When ordered InP0.5Sb0.5 (space group P-4m2) is calculated with r²SCAN+SOC, the calculated band gap is 0.00 eV.
When Cs2LiIrC6N6 (space group Fm-3m) (+2.4% biaxial strain in the (001) plane) is calculated with GGA-PBEsol, the calculated smallest direct gap is 5.571 eV.
When TaCo (space group Pm-3m) is calculated with GGA-PBEsol (remark: not the ground state), the bulk modulus is 187 GPa.
When VSn2S3Se3 (space group P3m1) (-1% biaxial strain in the (0001) plane) is calculated with PBE+D3(BJ), the density of states within about 0.2 eV of the Fermi level is 0.212 states/eV per atom, the spin polarisation near the Fermi level is 73.15 %, the largest spin moment on one atom is 1.204 μB, the energy relative to the unstrained cell is 1.816 meV/atom and the mean in-plane stress, positive in tension is -1.411 GPa.
When TaNbCo4 (space group F-43m) (+2% uniaxial strain along [001]) is calculated with GGA-PBE, the net magnetic moment is 0.17 μB/atom.
We ran HSE06@PBE on CdSnO2 (space group P21/m) and found that its calculated band gap is 1.11 eV.
We ran PET-OMat-S (machine-learned potential) on MnFeCo3Ni3 (space group Pmmm) and found that its bulk modulus is 164 GPa.
When WCrO6 (space group P21) (+3.6% shear, axes [001] and [100]) is calculated with GGA-PBE, the calculated band gap is 1.19 eV.
When LaAgO2 (space group R-3m) is calculated with GGA-PBE, the lowest optical phonon at the zone centre (negative if imaginary) is 82.69 cm⁻¹, the mean electronic relative permittivity is 4.724, the long-wavelength refractive index (mean over directions) is 2.173 and the birefringence (extraordinary less ordinary index) is -0.046.
When BaZnOSe (space group Pm) is calculated with r²SCAN, the mean electron effective mass is 0.43 m_e.
When copper is calculated with rev-vdW-DF2 (remark: doubtful), the shear modulus (Hill average) is 55.94 GPa, the Young's modulus (Hill average) is 150.4 GPa, the elastic constant C11 is 199.4 GPa, the elastic constant C12 is 141.2 GPa, the elastic constant C44 is 86.48 GPa and the Poisson's ratio (Hill average) is 0.344. Experiment gives it a shear modulus of 48 GPa (polycrystal, 293 K), a Young's modulus of 130 GPa (fcc), a C11 of 168 GPa (fcc, single crystal, 298 K), a C12 of 121.4 GPa (cubic, single crystal, 298 K), a C44 of 75.4 GPa (cubic, single crystal, 298 K) and a Poisson's ratio of 0.343 (annealed).
We ran optB88-vdW on ordered Ge0.25Si0.75O2 (space group C2) (-0.5% [010] uniaxial strain) and found that its volume is 13.9 Å³/atom.
When LiFePO4 (space group I-4) (no spin) is calculated with GGA-PBE, the volume is 12.1 Å³/atom. Experimentally, LiFePO4 (Pnma) has a volume of 10.40 Å³/atom (293 K, diffraction).
We ran PET-OMat-S (machine-learned potential) on Pt3CuAl4 (space group R3) and found that its elastic constant C44 is 54.97 GPa, its Poisson's ratio (Hill average) is 0.342, its longitudinal speed of sound in a polycrystal is 4.768 km/s, its transverse speed of sound in a polycrystal is 2.335 km/s and its elastic Debye temperature is 319.6 K.
When Li8GeO6 (space group P63cm) is calculated with MACE-MPA-0 (machine-learned potential), the volume is 9.7 Å³/atom. As measured, it has a volume of 9.37 Å³/atom (diffraction).
We ran GGA-PBEsol on a 2D sheet of MnPO3 (remark: not the ground state) and found that its ionization energy is 6.76 eV.